We ran G₀W₀@r²SCAN on intermetallic Nb3Os2CuSn3 (space group Cc) (start: r²SCAN) and found that its minimum direct G0W0 band gap (r2SCAN starting point) is 0.80 eV and its difference between the direct and fundamental band gaps (G0W0 from r2SCAN) is 0.01 eV. When 2H-PbI2 (start: r²SCAN) is calculated with G₀W₀@r²SCAN, the minimum direct G0W0 band gap (r2SCAN starting point) is 3.46 eV and the difference between the direct and fundamental band gaps (G0W0 from r2SCAN) is 0.00 eV. Measurements on it find a band gap of 2.4 eV. We ran G₀W₀@r²SCAN on Rb2BeGeO4 (space group I-4) and found that its minimum direct G0W0 band gap (r2SCAN starting point) is 7.12 eV and its difference between the direct and fundamental band gaps (G0W0 from r2SCAN) is 0.00 eV. When the barium yttrium tantalum oxide Ba2YTaO6 (space group Fm-3m) is calculated with G₀W₀@r²SCAN, the minimum direct G0W0 band gap (r2SCAN starting point) is 5.53 eV and the difference between the direct and fundamental band gaps (G0W0 from r2SCAN) is 0.00 eV. Experiment gives it a band gap of 4.6 eV (powder, diffuse reflectance). When M'-type TaYO4 is calculated with G₀W₀@r²SCAN, the minimum direct G0W0 band gap (r2SCAN starting point) is 6.73 eV and the difference between the direct and fundamental band gaps (G0W0 from r2SCAN) is 0.43 eV. As measured, TaYO4 (C2/c) has an optical gap of 5.0 eV (single crystal, absorption edge from Tauc plots of polarized transmittance). When Ta2N3F (space group C2/m) (start: r²SCAN) is calculated with G₀W₀@r²SCAN, the minimum direct G0W0 band gap (r2SCAN starting point) is 3.21 eV and the difference between the direct and fundamental band gaps (G0W0 from r2SCAN) is 0.18 eV. We ran G₀W₀@r²SCAN on the zirconium tin bromide ZrSnBr6 (space group R-3) (start: r²SCAN) and found that its minimum direct G0W0 band gap (r2SCAN starting point) is 3.19 eV and its difference between the direct and fundamental band gaps (G0W0 from r2SCAN) is 0.20 eV. When SrLiSF (space group P4/nmm) is calculated with G₀W₀@r²SCAN, the minimum direct G0W0 band gap (r2SCAN starting point) is 5.87 eV and the difference between the direct and fundamental band gaps (G0W0 from r2SCAN) is 0.00 eV. When NaAs2F7 (space group C2) is calculated with G₀W₀@r²SCAN, the minimum direct G0W0 band gap (r2SCAN starting point) is 8.91 eV and the difference between the direct and fundamental band gaps (G0W0 from r2SCAN) is 0.15 eV. We ran G₀W₀@r²SCAN on Na2Y(CO3)2(OH) (space group C2/c) and found that its minimum direct G0W0 band gap (r2SCAN starting point) is 8.53 eV and its difference between the direct and fundamental band gaps (G0W0 from r2SCAN) is 0.06 eV.